DFT results

compound	space group	system	functional	volume [Å³ per atom]	experimental value
h-BN	-	+2% axial strain in the [11$\bar{2}$0] direction	rev-vdW-DF2	9	unstrained BN (P63/mmc): volume = 9.04 Å³/atom (diffraction)
Ni3Cu	I4/mmm	-	DFT (PBE)	11	-
Ta2AsP	Imm2	-0.5% uniaxial strain along [010]	DFT (PBE)	17	-
HfNb$_5$CN$_5$	P3m1, trigonal	at 8 gigapascals	MACE-MPA-0 (machine-learned potential)	11	-
BaCuF$_4$	Cmc2$_1$, orthorhombic	-1.5% isotropic strain within the (001) plane	DFT (PBE)	15	unstrained BaCuF4 (Cmc21): volume = 14.46 Å³/atom (diffraction)
ZnCdGaAl$_3$O$_8$	R3m, rhombohedral	-1.5% isotropic strain within the (0001) plane	MACE-MPA-0 (machine-learned potential)	10	-
Ta$_5$W$_3$	Im$\bar{3}$m, cubic	-	EAM (force field)	17	-
Pb$_7$Sn	P3m1, trigonal	-	DFT (r2SCAN)	41	-
Na$_2$FeCoAs$_2$	P$\bar{4}$m2, tetragonal	-	PET-OMat-S (machine-learned potential)	18	-
In$_5$P$_4$Sb	I$\bar{4}$m2, tetragonal	-2% axial strain in the [100] direction	DFT (PBEsol)	27	-
WMoSe$_2$Te$_2$	Pm, monoclinic	-1% axial strain in the [100] direction	rev-vdW-DF2	23	-
In4GaSb5	Imm2	+1.2% uniaxial strain along [001]	PET-OMAD-S (machine-learned potential)	33	-
BiI3	P-3	-	PBE+D3(BJ)	45	volume = 41.94 Å³/atom (diffraction)
GaAl2Sb3	I-4m2	-	PET-OMat-S (machine-learned potential)	30	-
aktashite (Cu$_6$Hg$_3$As$_4$S$_{12}$)	-	+1.5% axial strain in the [0001] direction	revPBE+D3(BJ)	20	unstrained Cu6Hg3As4S12 (R3): volume = 20.43 Å³/atom (diffraction)
ZnAl$_2$SiO$_6$	P4/mmm, tetragonal	-	DFT (r2SCAN)	10	-
Fe$_3$CoNi	Fmm2, orthorhombic	-1.2% isotropic strain within the (100) plane	MEAM (force field)	11	-
ScNbFe$_4$	P$\bar{6}$m2, hexagonal	-	PET-OMat-S (machine-learned potential)	14	-
MgZn$_2$Te$_3$	P3m1, trigonal	at 2 gigapascals	DFT (PBE)	30	-
KNaSe	P4/nmm, tetragonal	-	DFT (r2SCAN)	31	KNaSe (Pnma): volume = 28.00 Å³/atom (diffraction)
RuCo$_2$NiSi$_8$	R3m, rhombohedral	-3% axial strain in the [0001] direction	DFT (PBE)	13	-
HfWO5	Pmn21	-	PET-MAD-S 1.6 (machine-learned potential)	14	-
TaNbGe$_2$	R$\bar{3}$m, rhombohedral	-	DFT (PBEsol)	18	-
wurtzite ZnS	P63mc	-3% uniaxial strain along [11-20]	SevenNet-0+D3(BJ) (machine-learned potential)	19	unstrained ZnS (P63mc): volume = 19.81 Å³/atom (diffraction)